1. LiCu2 (I4/mmm, tetragonal): PET-OMat-S (machine-learned potential) elastic constant C11 59.10 GPa, elastic constant C12 85.67 GPa, elastic constant C13 62.81 GPa, elastic constant C33 93.44 GPa, elastic constant C44 53.64 GPa
2. AgInI2, two-dimensional crystal, +0.8% uniaxial strain along the shortest lattice vector: LAK ionization potential 5.7 eV
3. CoCuSn2 (P-3m1, trigonal), ε_biax = -0.8% in the (11-20) plane: optB86b-vdW volume 18 Å³ per atom
4. GaScO3 (Cm, monoclinic), +1.8% [001]/[010] shear strain: GGA-PBEsol mean distance to the nearest neighbour 1.941 Å, shortest distance from O to its first shell of neighbours 1.862 Å, longest distance from O to its first shell of neighbours 2.161 Å
5. K2NaFeF6 (Fm-3m), on the lattice of Rb2NaFeF6: MACE-MPA-0 (machine-learned potential) (remark: without LO-TO splitting) top optical phonon 478 cm⁻¹
6. Cs4GaNbBr12 (R-3m, rhombohedral): GGA-PBE hole mass (harmonic mean over directions) 2.425 m_e
7. SrTiO3 (P4mm): GGA-PBEsol (remark: doubtful) birefringence (extraordinary less ordinary index) -0.030 [experiment: SrTiO3 (phase not stated): size of the birefringence 0.0024 (single crystal, fully 18O-substituted, approximate low-temperature maximum, under 1.40 kV/cm along [110], rotating analyzer)]
8. ZrSi5N8 (Pm, monoclinic): GGA-PBE mean distance from the Zr site to its 4 nearest neighbours 1.999 Å
9. SnSiO4 (I-4): AM05 calculated smallest direct gap 3.571 eV
10. ordered Ba0.5Sr0.5HfO3 (P4/mmm, tetragonal), lattice fixed to that of BaSrTi2O6: LDA calculated smallest direct gap 3.677 eV
11. Ru2PtNi2Si10 (R3m, rhombohedral): vdW-DF-C09 volume 15 Å³ per atom
12. HfTaCN (Pmn21, orthorhombic): GGA-PBEsol density 13.88 g/cm³, mean distance to the nearest neighbour 2.227 Å
13. CuAlSiSe4 (Ama2): PET-OMAD-S (machine-learned potential) shear modulus (Hill average) 16.89 GPa, Young's modulus (Hill average) 44.39 GPa, highest zone-centre vibration of the computed cell 436.1 cm⁻¹, energy relative to the I-4 order 137.0 meV/atom
14. GeBiSbTe4, two-dimensional crystal, both in-plane lattice constants changed by +1%: PBE0@PBE (remark: doubtful) ionization potential 5.2 eV
15. Cr7MoN8 (Cm): MACE-MPA-0 (machine-learned potential) lowest optical phonon at the zone centre (negative if imaginary) -35.57 cm⁻¹
16. PbV2P4O14 (P-1): GGA-PBE volume 13 Å³ per atom [experiment: volume 12.33 Å³/atom (diffraction)]
17. W3S4Se2, two-dimensional crystal: WC (remark: doubtful) electron affinity 3.4 eV
18. TaNb2WRu2 (P4mm, tetragonal), ε_biax = +1.5% in the (110) plane: GGA-PBEsol volume 16 Å³ per atom
19. B2 CoAl (Pm-3m, cubic), ε_biax = -0.5% in the (001) plane: GGA-PBE (remark: without LO-TO splitting) top optical phonon 331 cm⁻¹
20. Ge3Si3N8 (C2): PBE0@PBE calculated band gap 5.2 eV
21. VMoN2 (P-3m1, trigonal): GGA-PBE density of states within about 0.4 eV of the Fermi level 0.485 states/eV per atom
22. Pd2AuIn2 (P3m1, trigonal): GGA-PBEsol density of states within about 0.2 eV of the Fermi level 0.391 states/eV per atom
23. Cr2Te3 (P-31c, trigonal): GGA-PBEsol volume 24 Å³ per atom [experiment: volume 24.27 Å³/atom (diffraction)]
24. PdPtSi2 (Pmn21, orthorhombic): MACE-MPA-0 (machine-learned potential) (remark: without LO-TO splitting) top optical phonon 349 cm⁻¹
25. Cd4Hg2SeTe5 (P3m1, trigonal), ε_biax = +1.2% in the (0001) plane: GGA-PBEsol strain normal to the (0001) plane -1.020 %
26. Zn3S2Se (P3m1), +1% biaxial strain in the (0001) plane: GGA-PBEsol lattice constant a 3.887 Å, lattice constant c 18.79 Å, density 4.583 g/cm³, mean distance to the nearest neighbour 2.348 Å, shortest distance from S to its first shell of neighbours 2.316 Å, longest distance from S to its first shell of neighbours 2.357 Å
27. ordered Hf0.5Zr0.5Se5, two-dimensional crystal, both in-plane lattice constants changed by +1%: LDA energy relative to the unstrained cell 1.915 meV/atom, mean in-plane stress, positive in tension 0.881 N/m
28. ordered CdSn0.5Ge0.5O3 (R3, rhombohedral): r²SCAN calculated smallest direct gap 1.636 eV
29. Janus SnSSe: rSCAN (remark: doubtful: it includes the strain energy of another functional's geometry) energy of formation -0.4 eV per atom
30. Pd2PtNi5 (P4/mmm): GGA-PBEsol density 11.98 g/cm³, mean distance to the nearest neighbour 2.542 Å, lattice constant a 5.237 Å, lattice constant c 3.545 Å, mean distance from the Pd site to its 12 nearest neighbours 2.582 Å
31. ordered Sn0.25Ge0.25Si0.5O2 (C2, monoclinic), ε_biax = -1.2% in the (100) plane: LDA calculated smallest direct gap 2.997 eV
32. PbSnO2 (P4mm, tetragonal): SevenNet-l3i5+D3(BJ) (machine-learned potential) (remark: without LO-TO splitting) top optical phonon 426 cm⁻¹